* CuPt-ordered Ga0.5Al0.5As: evGW0@r²SCAN theoretical smallest direct gap 2.012 eV
* tetragonal NiPtAl2 (P4/mmm), -0.8% uniaxial strain along [001]: GAM (remark: without LO-TO splitting) top optical phonon 351 cm⁻¹
* orthorhombic IrNiGeSi (Pmc21): SevenNet-0 (machine-learned potential) (remark: doubtful: it relaxed to a cell whose proportions differ from the given one's by over 8%) energy of formation -0.5 eV per atom
* VPt3 (Pm-3m), +3% uniaxial strain along [001]: WC net moment 0.3 μB per atom [experiment: unstrained VPt3 (Cu3Au type, Pm-3m): saturation moment per atom = 0.0253 μB (atomically ordered)]
* orthorhombic ordered ScSi0.5Ge0.5 (Amm2), +3.38% shear strain between [010] and [001]: PBEsol+SOC density of states within about 0.2 eV of the Fermi level 0.524 states/eV per atom, mean Fermi velocity 4.296 10⁵ m/s
* rhombohedral Ag3AuTe2 (R32): r²SCAN+D4 theoretical smallest direct gap 1.304 eV [experiment: Ag3AuTe2 (cubic petzite, I4132): band gap = 0.58 eV (powder, 300 K, UV-Vis-NIR diffuse reflectance)]
* tetragonal V8Au (I4/mmm), +2% biaxial strain in the (001) plane: PET-OMat-S (machine-learned potential) (remark: without LO-TO splitting) top optical phonon 304 cm⁻¹
* monoclinic ZrVS4 (Cm): r²SCAN+D3(BJ) (remark: without LO-TO splitting) top optical phonon 390 cm⁻¹
* orthorhombic La3P2O (Immm): HSE06 theoretical band gap 0.0 eV
* trigonal Hf3C2P (P-3m1): PBEsol lowest optical phonon at the zone centre (negative if imaginary) 104.1 cm⁻¹
* tetragonal CaCu2GaSi (I4mm), on the lattice of CaRh2GaSi: PBEsol resistivity times mean free path, ρλ (along c) 9.354 10⁻¹⁶ Ω m²
* Sc3SeS2 (Immm): HSE06 lowest optical phonon at the zone centre (negative if imaginary) -70.92 cm⁻¹
* monoclinic Sc4PTe4 (C2/m): OFR2 (remark: doubtful: it includes the strain energy of another functional's geometry) energy of formation -1.4 eV per atom
* orthorhombic Mg2GeZnO4 (Pmm2): QSGW theoretical smallest direct gap 4.443 eV
* tetragonal ordered Hf0.5Ti0.5O2 (P-421m): r2SCAN volume 11 Å³ per atom
* cubic CuSnBi (F-43m): GAM longitudinal speed of sound in a polycrystal 2.797 km/s, transverse speed of sound in a polycrystal 1.294 km/s, elastic Debye temperature 146.0 K
* Rh2O3(II)-type In2O3, +3% biaxial strain in the (010) plane: PBEsol (remark: without LO-TO splitting) top optical phonon 561 cm⁻¹ [experiment: In2O3 (Ia-3): highest zone-centre phonon = 636 cm⁻¹ (at 10 K, by Raman spectroscopy, on a single crystal)]
* rhombohedral In2Al5Sb4As3 (R3m), at 2 GPa: GW (G₀W₀@PBEsol) theoretical smallest direct gap 1.205 eV
* rhombohedral VGaF6 (R-3): LDA (remark: doubtful: it relaxed to a cell whose proportions differ from the given one's by over 8%; without LO-TO splitting) top optical phonon 616 cm⁻¹
* rhombohedral SrIrNiZn (R3m): MACE-MPA-0 (machine-learned potential) energy of formation -0.2 eV per atom
* tetragonal HfRh2Pd (P4/mmm): HSE06 bulk modulus 225 GPa
* Cu2Sn (P-3m1), on the lattice of Cu2Al: r2SCAN mean distance to the nearest neighbour 2.467 Å, mean distance from the Sn site to its 14 nearest neighbours 2.709 Å
* monoclinic MgFe2O3 (C2/m): PET-OMat-S (machine-learned potential) (remark: not the ground state; doubtful) volume 10 Å³ per atom
* IrAl2 (Immm), on the lattice of NiAl2: r2SCAN density of states within about 0.2 eV of the Fermi level 0.299 states/eV per atom, mean Fermi velocity 5.792 10⁵ m/s
* SrIn2P2 (R-3m): PET-OMat-S (machine-learned potential) elastic constant C44 21.86 GPa, Poisson's ratio (Hill average) 0.265, longitudinal speed of sound in a polycrystal 4.313 km/s, transverse speed of sound in a polycrystal 2.438 km/s, elastic Debye temperature 269.4 K
* tetragonal HfTiSi (P4/nmm), +0.8% uniaxial strain along [110]: PBEsol volume 17 Å³ per atom
* rhombohedral Na5LiO6 (R32): AM05 mean electron mass 0.63 electron masses
* Cu3SbS4 (P-43m): LDA volume 18 Å³ per atom [experiment: Cu3SbS4 (I-42m): volume = 19.55 Å³/atom (diffraction)]
* tetragonal ordered Ba2Sb0.5P0.5 (P4/mmm), on the lattice of Ba4AsP: PBEsol resistivity times mean free path, ρλ (along c) 37.17 10⁻¹⁶ Ω m²
* cubic InPd2Cu (Fm-3m): HSE06 lowest optical phonon at the zone centre (negative if imaginary) 126.0 cm⁻¹
* LaIn2O4I (P4/mmm): MACE-MPA-0 (machine-learned potential) volume 18 Å³ per atom
* rhombohedral ordered In0.4Ga0.6P0.8Sb0.2 (R3m), -0.8% biaxial strain in the (0001) plane: PBEsol energy relative to the unstrained cell 1.407 meV/atom, mean in-plane stress, positive in tension -1.194 GPa